{"formula": "cubic Cu3Co", "sg": "Pm-3m", "xc": "PBEsol", "DOS within ~0.2 eV of EF [states/eV per atom]": 1.028, "mean Fermi velocity ⟨vF⟩ [10⁵ m/s]": 2.234, "spin polarisation near the Fermi level [%]": -71.75, "max. atomic spin moment ms [Bohr magnetons]": 1.366}
{"formula": "CrTiCN", "sg": "R3m", "case": "+2% biaxial strain in the (0001) plane, other dimensions held", "xc": "WC", "remark": "not the ground state", "DOS within ~0.2 eV of EF [states/eV per atom]": 0.657, "mean Fermi velocity ⟨vF⟩ [10⁵ m/s]": 2.729, "spin polarisation near the Fermi level [%]": 43.32, "max. atomic spin moment ms [Bohr magnetons]": 1.810}
{"formula": "trigonal Si2GeSn", "sg": "P3m1", "case": "-3% biaxial strain in the (0001) plane", "xc": "LDA", "DOS within ~0.2 eV of EF [states/eV per atom]": 0.226, "strain energy per atom [meV/atom]": 17.64, "mean in-plane normal stress in the tension-positive convention [GPa]": -4.176}
{"formula": "Bi2Te3-type In2Te3", "sg": "R-3m", "case": "+2.4% biaxial strain in the (0001) plane, other dimensions held", "xc": "LDA", "DOS within ~0.2 eV of EF [states/eV per atom]": 0.306}
{"formula": "orthorhombic GaAl2SbAs2", "sg": "Immm", "case": "at 2 GPa", "xc": "PBEsol", "DOS within ~0.2 eV of EF [states/eV per atom]": 0.385}
{"formula": "NbCu", "sg": "P4/mmm", "xc": "PBE", "DOS within ~0.2 eV of EF [states/eV per atom]": 0.866, "mean Fermi velocity ⟨vF⟩ [10⁵ m/s]": 5.300, "GH [GPa]": 53.46, "Young's modulus E in the Hill approximation [GPa]": 144.5, "elastic modulus C11 [GPa]": 233.4, "elastic modulus C12 [GPa]": 126.5}
{"formula": "cubic InPt4Gd", "sg": "F-43m", "case": "+1.5% biaxial strain in the (001) plane, other dimensions held", "xc": "rSCAN", "DOS within ~0.2 eV of EF [states/eV per atom]": 0.520, "spin polarisation near the Fermi level [%]": 6.12, "max. atomic spin moment ms [Bohr magnetons]": 6.786}
{"formula": "Ag2PdSn", "sg": "Pm", "case": "+2% biaxial strain in the (001) plane", "xc": "PBE+SOC", "DOS within ~0.2 eV of EF [states/eV per atom]": 0.397}
{"formula": "trigonal TiZrHfS6", "sg": "P3m1", "xc": "PBE", "DOS within ~0.2 eV of EF [states/eV per atom]": 0.352}
{"formula": "hexagonal Zn5Ce", "sg": "P6/mmm", "case": "+2.4% biaxial strain in the (11-20) plane", "xc": "PBE", "remark": "doubtful: the pseudopotential, basis or grid may have caused an error", "DOS within ~0.2 eV of EF [states/eV per atom]": 0.358, "spin polarisation near the Fermi level [%]": 5.35, "max. atomic spin moment ms [Bohr magnetons]": 1.017}
{"formula": "tetragonal Fe2BaP2", "sg": "I4/mmm", "xc": "r2SCAN", "DOS within ~0.2 eV of EF [states/eV per atom]": 0.492}
{"formula": "monoclinic Mo3HfN4", "sg": "P2/m", "case": "+4.5% shear strain between [001] and [010]", "xc": "MS2", "DOS within ~0.2 eV of EF [states/eV per atom]": 0.426}
{"formula": "TaVS5", "sg": "Pmm2", "case": "+2.25% shear strain between [100] and [010]", "xc": "LDA", "DOS within ~0.2 eV of EF [states/eV per atom]": 0.310, "strain energy per atom [meV/atom]": 0.656, "shear stress τ [GPa]": 0.406}
{"formula": "2H-niobium disulfide", "case": "at 0.5 GPa", "xc": "GFN1-xTB (tight binding)", "remark": "doubtful: it relaxed to a cell whose proportions differ from the given one's by over 8%", "DOS within ~0.2 eV of EF [states/eV per atom]": 1.441}
{"formula": "sc arsenic", "measured": "As (R-3m): Young's modulus = 39 GPa", "xc": "PBE", "DOS within ~0.2 eV of EF [states/eV per atom]": 0.439, "mean Fermi velocity ⟨vF⟩ [10⁵ m/s]": 15.77, "GH [GPa]": 39.21, "Young's modulus E in the Hill approximation [GPa]": 101.0, "elastic modulus C11 [GPa]": 181.2, "elastic modulus C12 [GPa]": 28.50}
{"formula": "orthorhombic VTiO4", "sg": "Cmmm", "xc": "PBEsol", "DOS within ~0.2 eV of EF [states/eV per atom]": 0.461, "spin polarisation near the Fermi level [%]": 97.23, "max. atomic spin moment ms [Bohr magnetons]": 0.730}
{"formula": "orthorhombic CaIrO3 (calcium iridate)", "sg": "Cmcm", "case": "-0.8% biaxial strain in the (001) plane", "xc": "PBE", "DOS within ~0.2 eV of EF [states/eV per atom]": 0.671, "max. atomic spin moment ms [Bohr magnetons]": 0.000}
{"formula": "hexagonal Ga2Ca", "sg": "P63/mmc", "case": "-1% biaxial strain in the (0001) plane", "xc": "PBEsol", "DOS within ~0.2 eV of EF [states/eV per atom]": 0.123, "strain energy per atom [meV/atom]": 1.788, "mean in-plane normal stress in the tension-positive convention [GPa]": -1.473}
{"formula": "hexagonal TiN (titanium nitride)", "sg": "P-6m2", "xc": "r2SCAN", "DOS within ~0.2 eV of EF [states/eV per atom]": 0.429, "mean Fermi velocity ⟨vF⟩ [10⁵ m/s]": 2.964, "spin polarisation near the Fermi level [%]": 36.15, "max. atomic spin moment ms [Bohr magnetons]": 0.662}
{"formula": "trigonal VRuCN", "sg": "P3m1", "case": "on the lattice of RuMoCN", "xc": "PBEsol", "DOS within ~0.2 eV of EF [states/eV per atom]": 0.631}
{"formula": "trigonal Zr2HfN3", "sg": "P-3m1", "xc": "PBE", "DOS within ~0.2 eV of EF [states/eV per atom]": 0.318}
{"formula": "NaFeAs", "sg": "P4/nmm", "xc": "r2SCAN", "remark": "doubtful", "DOS within ~0.2 eV of EF [states/eV per atom]": 0.462}
{"formula": "monoclinic Ti2SiGe", "sg": "C2/m", "case": "-3.6% biaxial strain in the (010) plane", "xc": "PBEsol", "DOS within ~0.2 eV of EF [states/eV per atom]": 0.481, "strain energy per atom [meV/atom]": 26.71, "mean in-plane normal stress in the tension-positive convention [GPa]": -7.950}
{"formula": "hexagonal PbZn", "sg": "P-6m2", "xc": "PBE+D3(BJ)+SOC", "DOS within ~0.2 eV of EF [states/eV per atom]": 0.398}
{"formula": "MoNbS4", "case": "atomically thin sheet, +2% biaxial strain in its plane", "xc": "MS2", "DOS within ~0.2 eV of EF [states/eV per atom]": 0.401}
{"formula": "cubic SnMn3C", "sg": "Pm-3m", "case": "+2% biaxial strain in the (001) plane, other dimensions held", "measured": "unstrained SnMn3C (cubic antiperovskite, Pm-3m): ordered moment = 2.4 μB (powder, for Mn, neutron diffraction)", "xc": "PBEsol", "DOS within ~0.2 eV of EF [states/eV per atom]": 0.944, "spin polarisation near the Fermi level [%]": -23.83, "max. atomic spin moment ms [Bohr magnetons]": 1.248}
{"formula": "ZrNbN2", "sg": "R-3m", "xc": "LDA", "DOS within ~0.2 eV of EF [states/eV per atom]": 0.368, "mean Fermi velocity ⟨vF⟩ [10⁵ m/s]": 8.202}
{"formula": "VS2 (vanadium disulfide)", "case": "atomically thin sheet, +1.5% uniaxial strain in its plane, at right angles to a shortest lattice vector", "xc": "PBEsol", "DOS within ~0.2 eV of EF [states/eV per atom]": 0.774, "strain energy per atom [meV/atom]": 2.023, "uniaxial stress (tension positive) [N/m]": 1.435}
{"formula": "cubic InLi3", "sg": "Fm-3m", "case": "+3% uniaxial strain along [110]", "xc": "LAK", "DOS within ~0.2 eV of EF [states/eV per atom]": 0.372, "mean Fermi velocity ⟨vF⟩ [10⁵ m/s]": 9.152}
{"formula": "SnCdSe2", "sg": "P4/mmm", "xc": "PBEsol+D3(BJ)", "DOS within ~0.2 eV of EF [states/eV per atom]": 0.197, "mean Fermi velocity ⟨vF⟩ [10⁵ m/s]": 7.455}
{"formula": "NbWO5", "sg": "Amm2", "case": "on the lattice of RuWO5", "xc": "vdW-DF-cx", "DOS within ~0.2 eV of EF [states/eV per atom]": 0.361}
{"formula": "rhombohedral WZrN2", "sg": "R-3m", "xc": "LDA", "DOS within ~0.2 eV of EF [states/eV per atom]": 0.454, "mean Fermi velocity ⟨vF⟩ [10⁵ m/s]": 6.192}